DFT results

When PbCu2O2 [C2/c] is calculated with PBE0, the ΔH_f is -0.7 eV atom⁻¹.
We ran BLYP on γ-CuI [F-43m] and found that its atomic volume is 31 Å³/atom. Experiment gives it a volume of 27.74 Å³/atom (diffraction).
When CrP4 [C2/c] is calculated with rVV10, the longitudinal acoustic velocity (v_L) is 7.29 km/s, the transverse speed of sound is 4.58 km/s and the characteristic Debye temperature Θ is 580 K.
When epsilon-FeSi [P213] is calculated with BEEF-vdW, the ΔH_f is -0.4 eV atom⁻¹. When it is measured, the formation enthalpy is -19.2 kcal/mol (FeSi type).